Computed values

formula  symmetry  case  method  remark  result  lab value
junction between SiSn (Sn fraction 0.09375) and SiGe (Ge fraction 0.5625) on Si0.5Ge0.5(001)  -  -  HSE06 with spin–orbit coupling  the electron barrier from the first layer into the second missed its lab check  conduction band offset (Si0.4375Ge0.5625 relative to Si0.90625Sn0.09375) 0.252 eV  -
BaLa2In2O7  P42/mnm  Y on Ba's site, in the growth that favours it most  r2SCAN with HSE06 band edges  -  E_form (EF at midgap) 1.01 eV  -
TeSe2  R-3m  -  HSE06 with spin–orbit coupling  -  thermopower S (undoped, c direction, 300 K) -108 uV/K  -
NbVO4  I41md  -  GW (G0W0@r2SCAN)  -  calculated lowest direct bandgap 0.85 eV; calculated band gap in the presence of spin-orbit coupling 0.82 eV; Z(VBM) 0.57; quasiparticle weight at the conduction band minimum 0.59  -
Fr2SrV4O12  P4/mmm  absolute temperature 300 K  r2SCAN+U  -  frequency at 50% cumulative lattice thermal conductivity 94 cm-1; frequency at 90% cumulative lattice thermal conductivity 826 cm-1  -
Ni2RuIr2  Immm  -  DFT-r2SCAN  -  Weiss temperature θW 190 K  -
Mn2CoNi2PtAl2  P-4m2  -  r2SCAN with spin–orbit coupling  -  magnetic anisotropy energy density 0.10 MJ/m³; MAE 0.013 meV per magnetic atom  -
Zn4B6O12S  I-43m  hole carriers  HSE06 with spin–orbit coupling  -  thermoelectric power at 300 K and a carrier density of 1e+18 cm⁻³ 761 uV/K; thermoelectric power at 300 K and a carrier density of 1e+19 cm⁻³ 563 uV/K; thermoelectric power at 300 K and a carrier density of 1e+20 cm⁻³ 367 uV/K; thermoelectric power at 300 K and a carrier density of 1e+21 cm⁻³ 188 uV/K  -
LiSr2OsN4  P21/m  -  DFT-r2SCAN  -  EFG asymmetry parameter η at the Li site 0.12; Vzz(Os) -16.0 ×10²¹ V/m²; EFG asymmetry parameter η at the Os site 0.36  -
Eu2Ir2GeC  Immm  -  DFT-r2SCAN  -  Vzz(Ir) -45.2 ×10²¹ V/m²; EFG asymmetry parameter η at the Ir site 0.64  -
ordered Mg0.2Zn0.8S  P3m1  hole carriers  HSE06 with spin–orbit coupling  -  thermoelectric power at 300 K and a carrier density of 1e+18 cm⁻³ 510 uV/K; thermoelectric power at 300 K and a carrier density of 1e+19 cm⁻³ 317 uV/K; thermoelectric power at 300 K and a carrier density of 1e+20 cm⁻³ 146 uV/K; thermoelectric power at 300 K and a carrier density of 1e+21 cm⁻³ 54 uV/K  -
Ba2Hf3O8  C2/m  hafnium antisite on the barium site  r2SCAN with HSE06 band edges  -  E(2+/0) - E_VBM 4.82 eV; E_CBM - E(2+/0) 0.89 eV  -
Pd(NO3)2  P21/c  absolute temperature 300 K  r2SCAN+rVV10  -  median mean free path of heat carriers 15 nm; median relaxation time τ of the heat carriers 6.0 ps  -
PtN2  Pa-3  O on N's site  DD-RSH-CAM  -  E(1+/0) - E_VBM 1.40 eV; E_CBM - E(1+/0) 0.65 eV  -
half-Heusler ZrCoSb  F-43m  -  revTPSS  -  a-axis length 6.029 angstrom  a = 6.068 Å (half-Heusler)
YMgCo2Ge2  P-3m1  -  r2SCAN with spin–orbit coupling  -  orbital moment per Y atom (M ∥ c) -0.008 Bohr magnetons; orbital moment per Co atom (M ∥ c) 0.043 Bohr magnetons; μ_orb of Y (spins ∥ a) -0.013 Bohr magnetons  -
Bi2PdO4  P4/ncc  -  r2SCAN with spin–orbit coupling  The undoped crystal's own electrons and holes change the coefficient by 10 μV/K or more up to 10¹⁹ per cm³ at 300 K, up to 10²⁰ at 600 K and up to 10²⁰ at 900 K, and the second set's often at heavier doping and lower temperature too. Those values hang on the gap, and on giving electrons and holes the same relaxation time. r2SCAN usually makes a gap too narrow. HSE06 gives these bands a gap of 1.43 eV  thermopower S (undoped, T = 300 K) 6 uV/K  -
AuSb2S2  P21/m  electron carriers  r2SCAN with spin–orbit coupling  The undoped crystal's own electrons and holes change the coefficient by 10 μV/K or more up to 10²¹ per cm³ at 300 K, up to 10²¹ at 600 K and up to 10²¹ at 900 K, and the second set's often at heavier doping and lower temperature too. Those values, of which some even have their sign reversed, hang on the overlap, and on giving electrons and holes the same relaxation time. r2SCAN can close a real gap. HSE06 gives these bands no gap  thermoelectric power at 600 K and a carrier density of 1e+18 cm⁻³ 4 uV/K; thermoelectric power at 600 K and a carrier density of 1e+19 cm⁻³ 4 uV/K; thermoelectric power at 600 K and a carrier density of 1e+20 cm⁻³ 4 uV/K; thermoelectric power at 600 K and a carrier density of 1e+21 cm⁻³ 2 uV/K  -
Sr2Sb2O2Se3  C2/m  F on O's site  r2SCAN with HSE06 band edges  By its imaginary polar vibration the perfect crystal would distort at 0 K, and these numbers are for the undistorted form  ZPL energy for hole capture by the 0 charge state 0.78 eV  -
BiAuTe2  R-3m  -  r2SCAN+rVV10  -  absolute value of eQV_zz/h at the gold nucleus 517 MHz; highest NQR transition frequency for Au 259 MHz  -
Ba12Au6Sn  Im-3  -  DFT-r2SCAN  -  EFG asymmetry parameter η at the Ba site 0.93; Vzz(Au) 22.8 ×10²¹ V/m²; EFG asymmetry parameter η at the Au site 0.90  -
Ca2Fe2O5  Fmmm  -  DFT-r2SCAN  -  AFM–PM transition temperature TN 598 K; magnetic transition temperature (MFA) 895 K; Weiss temperature θW -790 K; magnon bandwidth W 121 meV; maximum magnon velocity v_max 32 km/s; smallest spin wave velocity 23 km/s  Ca2Fe2O5 (Pnma): Curie-Weiss temperature -615 K; Ca2Fe2O5 (orthorhombic, Pnma): Néel temperature 730 K
AgIn3As2S2  P-4m2  -  HSE06 with spin–orbit coupling  -  σa/τ (undoped, 600 K) 0.0057 ×10¹⁸ per Ω m s; σa/τ (undoped, 900 K) 0.096 ×10¹⁸ per Ω m s; undoped electrical conductivity over relaxation time along the c axis at 600 K 0.0044 ×10¹⁸ per Ω m s; undoped electrical conductivity over relaxation time along the c axis at 900 K 0.074 ×10¹⁸ per Ω m s  -
La5Ru2Pt2  Cmce  -  DFT-r2SCAN  -  Vzz(Pt) -7.33 ×10²¹ V/m²; EFG asymmetry parameter η at the Pt site 0.16  -
K2AgAuF6  I4/mmm  -  r2SCAN shifted to the HSE06 gap  -  direct-transition absorption coefficient α(589 nm) 34 per μm  -
a-Ti0.8Ga0.2O1.63N0.18 deposited on GaN  -  -  DFT-r2SCAN  a learned potential made the glass  density of the dielectric 3.681 g/cm^3; relative permittivity of the insulating film at optical frequencies 4.851  -
Rb2CrO4  Pnma  hole carriers  HSE06 with spin–orbit coupling  The holes are so heavy that they may hop rather than move in bands, which the calculation assumes  peak τ-scaled power factor σS²/τ at 300 K 8.4 ×10¹⁰ W/(m K² s); peak τ-scaled power factor σS²/τ at 600 K 8.2 ×10¹⁰ W/(m K² s); peak τ-scaled power factor σS²/τ at 900 K 6.9 ×10¹⁰ W/(m K² s)  -
MnFeIr2  P4/mmm  Ir-193 Mossbauer data  DFT-r2SCAN  -  electric quadrupole splitting at the iridium nucleus 2.25 mm/s; Vzz(Ir) 14.2 ×10²¹ V/m²; EFG asymmetry parameter η at the Ir site 0.41  -
BaIrGe2  Cmcm  -  DFT-r2SCAN  -  Vzz(Ir) 16.1 ×10²¹ V/m²; EFG asymmetry parameter η at the Ir site 0.51  -
Ba3LaHf2O9  P-3m1  -  DFT-r2SCAN  -  spin-wave exchange stiffness D 1180 meV Å²; A_exch 1.9 pJ/m  -
Pu2N2Se  P63/mmc  -  DFT-r2SCAN  -  atomisation energy per atom 5.41 eV/atom; crystal density 11.06 g/cm^3  -
YSc3Fe  Pm-3m  -  DFT-r2SCAN  -  Curie transition temperature 178 K; magnon bandwidth W 193 meV  -